Computed values

Calculations on the (001) face of tetragonal Co8Mn [I4/mmm, no. 139] (6.9 Å film) with HSE06 yield a calculated band gap of 0.00 eV.

With optB86b-vdW, we obtain for orthorhombic Ag2STe [Cmc21, no. 36] a calculated band gap of 0.00 eV.

Calculations on a (100) film of BeTl2SiTe4 (about 8 Å thick (on the ordered crystal's own axes), with S for the outermost Te) with HSE06 yield a calculated band gap of 1.35 eV.

With HSE06, we obtain for the (11-20) face of rhombohedral AgBPt2 [R3m, no. 160] (6.0 Å film) a calculated band gap of 0.00 eV.

Calculations on a thin film exposing the (0001) face of InSn3 (about 11 Å thick, with Ga for the outermost In) with HSE06 yield a calculated band gap of 0.00 eV.

Calculations on the (010) surface of MoNiB2 [P21/m] (6.0 Å film) with PBEsol yield a calculated band gap of 0.00 eV.

Calculations on the (100) face of monoclinic Al2In3P5 [C2/m, no. 12] (16.2 Å film) with HSE06 yield a calculated band gap of 0.00 eV. Measurements on Al2In3P5 (alloy, P63mc) find a band gap of 2.23 eV (nanostructure, 300 K, photoluminescence).

With HSEsol+SOC, we obtain for cubic Ca6FNSn2 [Fm-3m, no. 225] a calculated band gap of 0.49 eV.

Calculations on GeSiO4 [P21/c] with AM05 yield a calculated band gap of 2.92 eV.

Calculations on monoclinic CoO6Te2Zn [P21/c, no. 14] with HSE06 yield a calculated band gap of 3.84 eV.

Calculations on a (001) film of TiGa2 (about 12 Å thick) with PBEsol+DMFT yield a calculated band gap of 0.00 eV.

With HSE06, we obtain for the (001) face of monoclinic SeTi2 [C2/m, no. 12] (9.1 Å film) a calculated band gap of 0.00 eV.

With PBEsol, we obtain for CsRb3Gd4Se8 [R-3m] a calculated band gap of 1.33 eV.

With HSE06, we obtain for VRuCoGa [P4mm] a calculated band gap of 0.00 eV.

Calculations on the (001) face of monoclinic Bi2CaO4 [C2/m, no. 12] (6.1 Å film) with HSE06 yield a calculated band gap of 3.47 eV.

With LDA, we obtain for a two-dimensional (2D) nanosheet of monoclinic AlCrSe3 [P21/m, no. 11] (2 layers) a calculated band gap of 0.70 eV.

Calculations on trigonal Ga2Si2Sr [P-3m1, no. 164] with HSE06 yield a calculated band gap of 0.00 eV.

With SG4, we obtain for monoclinic AsNiTi2 [P21/m, no. 11] a calculated band gap of 0.00 eV.

With LDA, we obtain for the (100) face of orthorhombic Ir2Sb2TaY [Pmn21, no. 31] (11.2 Å film) (remark: doubtful: the gap is so narrow that the bands may be crossed or inverted) a calculated band gap of 0.02 eV.

With HSE06, we obtain for the (11-20) surface of Ti3WRu4 [R-3m] (4.3 Å film) a calculated band gap of 0.00 eV.

Calculations on hexagonal sodium carbonate [P63/mmc, no. 194] with GW (G0W0@HSE06) yield a calculated band gap of 6.65 eV.

With r2SCAN+rVV10, we obtain for the (010) face of orthorhombic Pd3Rb2S4 [Fddd, no. 70] (8.0 Å film) a calculated band gap of 0.00 eV.

With r2SCAN, we obtain for rhombohedral Ag4Al2Mg [R-3m, no. 166] a calculated band gap of 0.00 eV.

Calculations on the (101) face of tetragonal Ga3Ir2Pd [P4/mmm, no. 123] (5.6 Å film) with HSE06 yield a calculated band gap of 0.00 eV.

Calculations on ScAgSe2 [P212121] with HISS+SOC yield a calculated band gap of 2.10 eV.

With HISS, we obtain for the (11-20) face of hexagonal GaMg3 [P-6m2, no. 187] (6.4 Å film) a calculated band gap of 0.00 eV.

Calculations on the (010) surface of Pd5Se [C2/m] (4.3 Å film) with HISS yield a calculated band gap of 0.00 eV.

With HSE06, we obtain for the (100) face of tetragonal InPt2Ti2 [P4/mbm, no. 127] (7.4 Å film) a calculated band gap of 0.00 eV.

Calculations on the (010) face of monoclinic iron chromium sulfide [C2/m, no. 12] (6.2 Å film) with PBEsol (remark: doubtful) yield a calculated band gap of 0.00 eV.

Calculations on orthorhombic BiNb2SbZr2 [Cmcm, no. 63] with HSE06 yield a calculated band gap of 0.00 eV.

With HSE12+SOC, we obtain for tetragonal AsLi2S4Tl [I-42m, no. 121] a calculated band gap of 2.56 eV.

With LDA, we obtain for a thin film exposing the (100) face of AlCaPt (about 7 Å thick, with Ga for the outermost Al) a calculated band gap of 0.00 eV.